Relaxed structures from a DFT study of P on Bi's site in Bi2Te3 (R-3m)

They can include metastable forms and reference structures, such as a clean host or a free molecule. Learned potentials proposed many of the starting structures, and made any amorphous part.

A periodic cell (Bi19PTe30, charge -1, net moment 1 μB), relaxed in HSE06 with forces of up to 0.18 eV/Å left:
50
Lattice="-10.9873 3.8061 0 -2.1975 6.3435 -10.4599 -2.1975 -8.8809 -10.4599" pbc="T T T"
Bi -8.755 -0.061 -18.961
Bi -13.186 -0.018 -18.869
Te -10.982 -1.286 -17.164
Te -6.62 -1.338 -17.179
Te -13.177 2.51 -17.182
Te -13.158 -2.488 -14.234
Te -8.761 -2.503 -14.214
Te -4.358 -2.505 -14.241
Te -10.919 1.302 -14.169
Te -6.576 1.263 -14.202
Te -13.186 5.101 -14.204
Te -8.786 5.111 -14.219
Bi -10.988 -3.809 -12.528
Bi -6.574 -3.826 -12.526
Bi -13.158 0.043 -12.532
Bi -4.392 0 -12.494
Bi -6.581 3.828 -12.542
Bi -13.224 7.617 -12.521
Bi -8.7 -0.041 -12.411
Bi -11.019 3.777 -12.423
Te -8.779 -5.076 -10.472
Te -6.539 -1.311 -10.453
Te -4.41 2.513 -10.46
Te -10.993 6.345 -10.454
Te -6.6 6.313 -10.473
Te -2.207 6.329 -10.462
Te -4.388 -5.05 -10.448
Te -10.976 -1.3 -10.441
Te -2.227 -1.289 -10.449
Te -8.817 2.53 -10.426
Bi -2.223 -6.409 -8.46
Bi -8.717 -2.534 -8.466
Bi -11.048 1.27 -8.468
Bi -2.279 1.19 -8.352
Bi -8.82 5.048 -8.4
Bi -4.4 5.008 -8.404
Bi -6.538 1.166 -8.337
P -4.388 -2.826 -8.234
Te -6.319 -3.795 -6.865
Te -2.497 -3.793 -6.835
Te -8.837 -0.059 -6.7
Te -11.035 3.736 -6.682
Te -6.624 3.747 -6.689
Te -2.209 3.77 -6.682
Te -4.409 -0.007 -6.601
Te -2.192 -1.231 -3.756
Te -8.789 2.563 -3.78
Te -4.381 2.564 -3.8
Bi -6.615 1.25 -2.056
Bi -2.207 1.414 -1.989

A periodic cell (Bi19PTe30, charge -2), relaxed in HSE06:
50
Lattice="-10.9873 3.8061 0 -2.1975 6.3435 -10.4599 -2.1975 -8.8809 -10.4599" pbc="T T T"
Bi -8.761 -0.063 -18.967
Bi -13.183 0.001 -18.903
Te -6.623 -1.366 -17.196
Te -10.995 -1.28 -17.187
Te -13.167 2.495 -17.181
Te -4.349 -2.557 -14.226
Te -13.153 -2.489 -14.228
Te -8.756 -2.515 -14.207
Te -6.569 1.206 -14.218
Te -10.914 1.287 -14.164
Te -13.189 5.064 -14.213
Te -8.793 5.112 -14.24
Bi -6.564 3.862 -12.552
Bi -6.558 -3.873 -12.532
Bi -10.987 -3.816 -12.54
Bi -13.141 0.043 -12.517
Bi -4.391 -0.002 -12.513
Bi -13.262 7.638 -12.533
Bi -8.669 -0.058 -12.395
Bi -11.037 3.76 -12.412
Te -8.773 -5.076 -10.473
Te -4.421 2.491 -10.481
Te -11.004 6.349 -10.475
Te -6.606 6.277 -10.521
Te -2.223 6.304 -10.5
Te -4.386 -4.973 -10.377
Te -10.964 -1.319 -10.425
Te -6.535 -1.307 -10.442
Te -2.218 -1.298 -10.441
Te -8.821 2.518 -10.42
Bi -8.686 -2.533 -8.472
Bi -11.046 1.264 -8.48
Bi -2.198 -6.413 -8.44
Bi -4.407 5.009 -8.437
Bi -8.838 5.055 -8.432
Bi -6.524 1.171 -8.307
Bi -2.31 1.22 -8.3
P -4.362 -2.885 -8.19
Te -6.289 -3.833 -6.878
Te -2.485 -3.831 -6.828
Te -8.827 -0.071 -6.688
Te -11.047 3.734 -6.684
Te -6.649 3.768 -6.713
Te -2.199 3.809 -6.696
Te -4.42 0.191 -6.466
Te -2.208 -1.22 -3.753
Te -8.803 2.56 -3.802
Te -4.389 2.572 -3.843
Bi -6.633 1.229 -2.084
Bi -2.229 1.54 -1.934

A periodic cell (Bi19PTe30, charge +2), relaxed in HSE06 with forces of up to 0.19 eV/Å left:
50
Lattice="-10.9873 3.8061 0 -2.1975 6.3435 -10.4599 -2.1975 -8.8809 -10.4599" pbc="T T T"
Te -4.39 -2.504 -20.828
Bi -8.77 -0.038 -18.927
Bi -13.152 -0.063 -18.801
Te -13.215 2.505 -17.166
Te -10.958 -1.251 -17.069
Te -6.609 -1.314 -17.14
Te -8.783 -2.481 -14.27
Te -4.392 -2.463 -14.278
Te -13.171 -2.482 -14.236
Te -10.944 1.33 -14.223
Te -6.603 1.341 -14.182
Te -8.774 5.09 -14.155
Te -13.219 5.155 -14.248
Bi -13.203 0.05 -12.553
Bi -11.113 3.842 -12.578
Bi -10.967 -3.753 -12.516
Bi -6.601 -3.788 -12.549
Bi -8.789 -0.039 -12.515
Bi -4.459 -0.003 -12.504
Bi -6.555 3.836 -12.473
Bi -13.152 7.587 -12.515
Te -8.794 -5.083 -10.463
Te -6.557 -1.325 -10.45
Te -2.247 -1.265 -10.465
Te -11.037 -1.243 -10.475
Te -4.431 -4.955 -10.418
Te -4.367 2.528 -10.412
Te -10.948 6.322 -10.386
Te -6.572 6.337 -10.417
Te -8.746 2.522 -10.345
P -4.62 -2.691 -8.639
Bi -2.238 -6.583 -8.538
Bi -8.853 -2.522 -8.487
Bi -2.093 1.192 -8.451
Bi -6.787 1.293 -8.535
Bi -11.065 1.369 -8.465
Bi -4.404 4.971 -8.322
Bi -8.734 5.129 -8.309
Te -6.412 -3.692 -6.985
Te -2.722 -3.168 -6.781
Te -4.029 -0.762 -6.744
Te -8.874 -0.023 -6.732
Te -10.939 3.776 -6.658
Te -6.61 3.701 -6.647
Te -2.198 3.694 -6.645
Te -4.352 2.548 -3.779
Te -2.119 -1.162 -3.651
Te -8.755 2.572 -3.733
Bi -6.55 1.289 -2.022
Bi -2.19 1.377 -1.985

A periodic cell (Bi19PTe30), relaxed in DD-RSH-CAM with forces of up to 0.14 eV/Å left:
50
Lattice="-10.9873 3.8061 0 -2.1975 6.3435 -10.4599 -2.1975 -8.8809 -10.4599" pbc="T T T"
Te -4.388 -2.523 -20.888
Bi -8.734 -0.005 -18.947
Bi -13.178 -0.006 -18.821
Te -10.967 -1.266 -17.102
Te -6.616 -1.316 -17.144
Te -13.204 2.532 -17.147
Te -13.157 -2.486 -14.271
Te -8.764 -2.48 -14.262
Te -4.372 -2.477 -14.294
Te -13.188 5.133 -14.253
Te -10.923 1.331 -14.228
Te -6.588 1.311 -14.235
Te -8.796 5.109 -14.23
Bi -13.171 0.026 -12.583
Bi -10.975 -3.785 -12.528
Bi -6.58 -3.786 -12.546
Bi -8.733 -0.015 -12.453
Bi -4.407 0.017 -12.513
Bi -11.046 3.802 -12.471
Bi -6.581 3.837 -12.543
Bi -13.195 7.64 -12.528
Te -8.789 -5.076 -10.47
Te -4.396 -5.029 -10.481
Te -10.994 -1.273 -10.461
Te -6.542 -1.313 -10.462
Te -2.243 -1.275 -10.451
Te -4.401 2.526 -10.461
Te -8.8 2.542 -10.417
Te -10.984 6.339 -10.42
Te -6.591 6.355 -10.438
Bi -2.251 -6.357 -8.465
Bi -8.766 -2.52 -8.451
Bi -6.634 1.18 -8.458
Bi -2.182 1.205 -8.476
Bi -11.051 1.293 -8.451
Bi -4.392 5.02 -8.366
Bi -8.778 5.078 -8.347
P -4.408 -2.523 -8.115
Te -6.373 -3.703 -6.805
Te -2.489 -3.696 -6.786
Te -4.419 -0.331 -6.769
Te -8.857 -0.043 -6.693
Te -6.598 3.699 -6.66
Te -2.219 3.719 -6.655
Te -11.016 3.758 -6.669
Te -2.169 -1.207 -3.758
Te -8.769 2.581 -3.801
Te -4.356 2.558 -3.804
Bi -6.579 1.281 -2.069
Bi -2.18 1.372 -1.971

A periodic cell (Bi19PTe30, charge -1, net moment 1 μB), relaxed in DD-RSH-CAM with forces of up to 0.13 eV/Å left:
50
Lattice="-10.9873 3.8061 0 -2.1975 6.3435 -10.4599 -2.1975 -8.8809 -10.4599" pbc="T T T"
Bi -8.759 -0.06 -18.95
Bi -13.187 -0.017 -18.859
Te -13.177 2.506 -17.151
Te -10.984 -1.289 -17.135
Te -6.622 -1.34 -17.15
Te -13.155 -2.487 -14.264
Te -4.356 -2.503 -14.27
Te -8.757 -2.498 -14.242
Te -10.912 1.307 -14.197
Te -6.575 1.264 -14.231
Te -13.184 5.103 -14.234
Te -8.786 5.116 -14.247
Bi -6.582 3.827 -12.552
Bi -10.986 -3.809 -12.539
Bi -6.571 -3.832 -12.54
Bi -13.157 0.039 -12.543
Bi -4.391 -0.001 -12.505
Bi -13.222 7.617 -12.532
Bi -8.701 -0.04 -12.421
Bi -11.016 3.779 -12.435
Te -8.779 -5.075 -10.472
Te -6.532 -1.317 -10.451
Te -4.411 2.513 -10.459
Te -10.997 6.344 -10.453
Te -6.6 6.313 -10.473
Te -2.207 6.33 -10.462
Te -4.388 -5.037 -10.438
Te -10.977 -1.299 -10.443
Te -2.233 -1.293 -10.446
Te -8.813 2.53 -10.425
Bi -8.72 -2.535 -8.454
Bi -11.047 1.267 -8.455
Bi -2.222 -6.406 -8.447
Bi -8.821 5.049 -8.389
Bi -4.403 5.01 -8.394
Bi -6.542 1.165 -8.327
Bi -2.279 1.19 -8.34
P -4.389 -2.819 -8.223
Te -6.326 -3.794 -6.844
Te -2.496 -3.789 -6.812
Te -8.841 -0.063 -6.669
Te -11.037 3.731 -6.652
Te -6.627 3.741 -6.66
Te -2.212 3.768 -6.653
Te -4.412 -0.022 -6.573
Te -2.19 -1.222 -3.781
Te -8.786 2.566 -3.809
Te -4.379 2.558 -3.839
Bi -6.612 1.252 -2.066
Bi -2.206 1.415 -2

A periodic cell (Bi19PTe30, charge -2), relaxed in DD-RSH-CAM with forces of up to 0.13 eV/Å left:
50
Lattice="-10.9873 3.8061 0 -2.1975 6.3435 -10.4599 -2.1975 -8.8809 -10.4599" pbc="T T T"
Bi -8.76 -0.058 -18.953
Bi -13.186 -0.001 -18.897
Te -6.624 -1.353 -17.163
Te -10.995 -1.279 -17.168
Te -13.165 2.489 -17.162
Te -4.351 -2.557 -14.253
Te -13.15 -2.492 -14.261
Te -8.797 5.111 -14.26
Te -8.745 -2.516 -14.223
Te -6.563 1.215 -14.243
Te -10.905 1.285 -14.179
Te -13.188 5.068 -14.229
Bi -6.541 -3.906 -12.558
Bi -10.985 -3.817 -12.552
Bi -6.568 3.855 -12.555
Bi -13.151 0.029 -12.521
Bi -4.395 -0.008 -12.516
Bi -13.256 7.641 -12.539
Bi -8.667 -0.055 -12.406
Bi -11.029 3.763 -12.428
Te -8.772 -5.077 -10.474
Te -4.422 2.496 -10.474
Te -11.012 6.341 -10.47
Te -6.603 6.295 -10.519
Te -10.963 -1.317 -10.428
Te -6.527 -1.326 -10.445
Te -2.228 -1.302 -10.439
Te -8.811 2.518 -10.417
Te -4.386 -4.943 -10.347
Bi -8.687 -2.539 -8.454
Bi -11.051 1.261 -8.458
Bi -2.205 -6.405 -8.43
Bi -4.412 5.015 -8.429
Bi -8.832 5.055 -8.419
Bi -6.536 1.155 -8.312
Bi -2.305 1.214 -8.293
P -4.36 -2.844 -8.192
Te -6.286 -3.819 -6.857
Te -2.489 -3.813 -6.805
Te -8.838 -0.072 -6.659
Te -11.042 3.737 -6.655
Te -6.645 3.752 -6.688
Te -2.208 3.803 -6.67
Te -4.425 0.141 -6.446
Te -4.397 2.53 -3.917
Te -2.206 -1.186 -3.758
Te -8.803 2.561 -3.829
Bi -6.626 1.237 -2.1
Bi -2.236 1.55 -1.958
Te -0.032 -0.022 -0.037

A periodic cell (Bi19PTe30, charge +2), relaxed in DD-RSH-CAM with forces of up to 0.12 eV/Å left:
50
Lattice="-10.9873 3.8061 0 -2.1975 6.3435 -10.4599 -2.1975 -8.8809 -10.4599" pbc="T T T"
Te -4.39 -2.505 -20.825
Bi -8.774 -0.036 -18.915
Bi -13.155 -0.061 -18.791
Te -6.609 -1.311 -17.111
Te -13.22 2.506 -17.139
Te -10.962 -1.254 -17.04
Te -13.168 -2.48 -14.266
Te -8.778 -2.475 -14.295
Te -4.389 -2.462 -14.309
Te -10.938 1.333 -14.252
Te -13.224 5.157 -14.281
Te -6.604 1.346 -14.214
Te -8.773 5.095 -14.184
Bi -6.599 -3.79 -12.561
Bi -13.201 0.049 -12.565
Bi -11.114 3.845 -12.591
Bi -10.966 -3.754 -12.525
Bi -8.784 -0.035 -12.523
Bi -4.459 -0.002 -12.52
Bi -6.557 3.833 -12.481
Bi -13.146 7.586 -12.522
Te -8.794 -5.083 -10.463
Te -2.256 -1.266 -10.462
Te -11.037 -1.243 -10.478
Te -4.433 -4.951 -10.417
Te -6.555 -1.329 -10.448
Te -4.364 2.529 -10.415
Te -10.947 6.322 -10.385
Te -6.572 6.336 -10.418
Te -8.745 2.522 -10.341
P -4.625 -2.692 -8.633
Bi -2.239 -6.561 -8.523
Bi -8.853 -2.523 -8.476
Bi -6.766 1.282 -8.515
Bi -11.068 1.358 -8.45
Bi -2.102 1.192 -8.433
Bi -4.406 4.974 -8.311
Bi -8.735 5.127 -8.298
Te -6.42 -3.697 -6.961
Te -2.724 -3.185 -6.767
Te -4.045 -0.76 -6.729
Te -8.87 -0.025 -6.701
Te -6.611 3.694 -6.62
Te -2.202 3.693 -6.615
Te -10.939 3.771 -6.631
Te -4.347 2.548 -3.811
Te -8.75 2.575 -3.762
Te -2.112 -1.156 -3.667
Bi -6.548 1.289 -2.032
Bi -2.186 1.379 -1.99
